{"compound": "sodium yttrium oxide", "space_group": "C2/c", "method": "HSE06 hybrid DFT", "calculated widest gap near the Fermi level [eV]": 6.008, "calculated gap between filled and empty levels [eV]": 6.008}
{"compound": "Al₈As₅In₂Sb₅", "space_group": "P1", "system": "P_As defect (site 2 of 5), 1 out of 10", "method": "r²SCAN+rVV10", "calculated widest gap near the Fermi level [eV]": 0.739, "calculated gap between filled and empty levels [eV]": 0.739}
{"compound": "SnGe3Si12", "space_group": "Cm", "system": "neutral Si interstitial, 48-atom cell", "method": "HSE06 hybrid DFT", "calculated widest gap near the Fermi level [eV]": 0.315, "calculated gap between filled and empty levels [eV]": 0.315}
{"compound": "HgSe₆Zn₅", "space_group": "P1", "method": "RS-DDH+SOC", "calculated widest gap near the Fermi level [eV]": 1.492, "calculated gap between filled and empty levels [eV]": 1.492}
{"compound": "CsTe₄", "space_group": "P2₁/c", "method": "DFT (PBEsol)", "calculated widest gap near the Fermi level [eV]": 0.396, "calculated gap between filled and empty levels [eV]": 0.396}
{"compound": "Mg3Cd3Se4Te2", "space_group": "P3m1", "system": "Bi substituting for Se (site 1 of 4), 1 in 16", "method": "BLYP", "remark": "doubtful: the moment doesn't fit the electron count, so bands are partly filled on this k-mesh", "calculated widest gap near the Fermi level [eV]": 0.358, "calculated gap between filled and empty levels [eV]": 0.000}
{"compound": "Cd4HgZn3Se8", "space_group": "Cm", "system": "neutral Cd-on-Zn antisite (site 1 of 3), 32-atom cell", "method": "HSE06 hybrid DFT", "calculated widest gap near the Fermi level [eV]": 1.353, "calculated gap between filled and empty levels [eV]": 1.353}
{"compound": "AlO₄W", "space_group": "C2/m", "method": "r²SCAN-L", "calculated widest gap near the Fermi level [eV]": 1.309, "calculated gap between filled and empty levels [eV]": 1.309}
{"compound": "InSbSe₃", "system": "V_Se⁰ defect (next to 1 In and 2 Sb) in a sheet, calculated in a cell of 20 atoms", "method": "HSE06 hybrid DFT", "remark": "doubtful", "calculated widest gap near the Fermi level [eV]": 0.420}
{"compound": "lithium niobite (LiNbO₂)", "system": "Re_Nb defect, 1 out of 8", "method": "RS-DDH", "calculated widest gap near the Fermi level [eV]": 0.920, "calculated gap between filled and empty levels [eV]": 0.825, "net spin moment of the cell [μB]": 2, "largest spin moment on one atom [μB]": 0.663}
{"compound": "chalcopyrite copper indium selenide", "system": "Gd_In defect, 1 out of 8", "observed": "undoped CuInSe2 (chalcopyrite, I-42d): band gap 1.05 eV (direct)", "method": "revPBE0", "calculated widest gap near the Fermi level [eV]": 1.584, "calculated gap between filled and empty levels [eV]": 1.584, "net spin moment of the cell [μB]": 7, "largest spin moment on one atom [μB]": 6.890}
{"compound": "CsSnF3", "space_group": "Pnma", "system": "neutral F vacancy (site 2 of 3), 40-atom cell", "method": "PBE0-1/3", "remark": "doubtful", "calculated widest gap near the Fermi level [eV]": 2.942}
{"compound": "BaGd₂O₅Pd", "space_group": "P4/mbm", "method": "DD-RSH-CAM", "calculated widest gap near the Fermi level [eV]": 5.175, "calculated gap between filled and empty levels [eV]": 5.175, "largest spin moment on one atom [μB]": 6.977}
{"compound": "ZnTa2O6", "space_group": "P42/mnm", "system": "Na substituting for Ta, 1 in 8", "observed": "undoped ZnTa2O6 (Pbcn): band gap 4.36 eV", "method": "HSE06 hybrid DFT", "calculated widest gap near the Fermi level [eV]": 2.400, "calculated gap between filled and empty levels [eV]": 0.190, "net spin moment of the cell [μB]": 4, "largest spin moment on one atom [μB]": 0.990}
{"compound": "MoS₄Te₄W₃", "system": "I_S defect (site 2 of 2) in a sheet, 1 out of 12", "method": "r²SCAN+D3(BJ)", "calculated widest gap near the Fermi level [eV]": 0.961, "calculated gap between filled and empty levels [eV]": 0.000}
{"compound": "ordered Cd₀.₅Zn₀.₅Te", "space_group": "P1", "method": "HSE06 hybrid DFT", "calculated widest gap near the Fermi level [eV]": 1.800, "calculated gap between filled and empty levels [eV]": 1.800}
{"compound": "Ga₂GeO₆Zn", "space_group": "P3̄m1", "system": "Ga_Zn⁰ defect, calculated in a cell of 40 atoms", "method": "DFT (PBEsol)", "calculated widest gap near the Fermi level [eV]": 0.819, "calculated gap between filled and empty levels [eV]": 0.000}
{"compound": "stannite-type CdCu₂SiTe₄", "method": "HSE06 hybrid DFT", "calculated widest gap near the Fermi level [eV]": 1.272, "calculated gap between filled and empty levels [eV]": 1.272}
{"compound": "BrCo₂Na₅S₄", "space_group": "I4mm", "method": "HSE06 hybrid DFT", "calculated widest gap near the Fermi level [eV]": 3.560, "calculated gap between filled and empty levels [eV]": 3.560, "largest spin moment on one atom [μB]": 2.412}
{"compound": "Fe₄Ge₆Hf", "space_group": "I4̄2m", "system": "Ti_Hf defect, 1 out of 4", "method": "HISS+SOC", "calculated widest gap near the Fermi level [eV]": 0.829, "calculated gap between filled and empty levels [eV]": 0.829}
{"compound": "manganese gallium oxide", "space_group": "I4̄", "system": "V_O⁰ defect, calculated in a cell of 35 atoms", "method": "HSE06 hybrid DFT", "calculated widest gap near the Fermi level [eV]": 3.024, "calculated gap between filled and empty levels [eV]": 3.024, "net spin moment of the cell [μB]": 25, "largest spin moment on one atom [μB]": 4.557}
{"compound": "gamma-trisilicon tetranitride", "observed": "band gap 5.05 eV (γ, spinel)", "method": "DD-PBE0", "calculated widest gap near the Fermi level [eV]": 5.117, "calculated gap between filled and empty levels [eV]": 5.117}
{"compound": "Al₂As₃In₆P₅", "space_group": "P1", "system": "V_In⁰ defect (site 2 of 6), calculated in a cell of 32 atoms", "method": "r²SCAN+D4", "remark": "doubtful: the moment doesn't fit the electron count, so bands are partly filled on this k-mesh", "calculated widest gap near the Fermi level [eV]": 0.341, "calculated gap between filled and empty levels [eV]": 0.000}
{"compound": "Al2B3N5", "space_group": "I-4m2", "system": "Si substituting for B (site 2 of 2), 16.7% Si", "method": "HSE06 hybrid DFT", "calculated widest gap near the Fermi level [eV]": 3.544, "calculated gap between filled and empty levels [eV]": 0.000}
{"compound": "YBiO2I2", "space_group": "P4mm", "system": "neutral I vacancy (next to 1 Bi, 8 I, 4 O and 4 Y), 24-atom cell", "method": "optB86b-vdW", "remark": "doubtful: the moment doesn't fit the electron count, so bands are partly filled on this k-mesh", "calculated widest gap near the Fermi level [eV]": 1.500, "calculated gap between filled and empty levels [eV]": 0.000}
{"compound": "ordered Mg₀.₇₅Hg₀.₂₅S", "space_group": "Pmn2₁", "system": "Bi_Mg defect (site 2 of 2), 1 out of 12", "method": "EV93", "calculated widest gap near the Fermi level [eV]": 1.363, "calculated gap between filled and empty levels [eV]": 0.683}
{"compound": "cubic magnesium dioxide", "system": "Nb_Mg defect, 1 out of 8", "observed": "MgO2 (Pa-3): optical gap 4.41 eV (nanostructure, UV-Vis absorption)", "method": "RS-DDH", "calculated widest gap near the Fermi level [eV]": 4.894, "calculated gap between filled and empty levels [eV]": 4.894, "net spin moment of the cell [μB]": 3, "largest spin moment on one atom [μB]": 0.704}
{"compound": "BiHg₇O₈", "space_group": "P1", "system": "middle pair", "method": "HSE06+D3(BJ)", "calculated widest gap near the Fermi level [eV]": 1.346, "calculated gap between filled and empty levels [eV]": 1.346}
{"compound": "ordered Mg₀.₅Hg₀.₅Se", "space_group": "P2₁/m", "system": "Hᵢ⁰ defect, calculated in a cell of 32 atoms", "method": "HSE06 hybrid DFT", "calculated widest gap near the Fermi level [eV]": 0.986, "calculated gap between filled and empty levels [eV]": 0.000}
{"compound": "Ga₂InSe₂Te", "space_group": "P3m1", "method": "HSE06+D3(BJ)", "calculated widest gap near the Fermi level [eV]": 0.904, "calculated gap between filled and empty levels [eV]": 0.904}
{"compound": "Ca₃N₃V", "space_group": "Cmcm", "system": "Cr_V defect, 1 out of 4", "method": "r²SCAN+rVV10", "calculated widest gap near the Fermi level [eV]": 0.608, "calculated gap between filled and empty levels [eV]": 0.608}
{"compound": "chalcopyrite magnesium germanium diphosphide", "system": "Ga_Ge defect, 1 out of 10", "observed": "undoped MgGeP2 (sphalerite, F-43m): band gap 2.0 eV", "method": "optB86b-vdW", "calculated widest gap near the Fermi level [eV]": 1.459, "calculated gap between filled and empty levels [eV]": 0.000}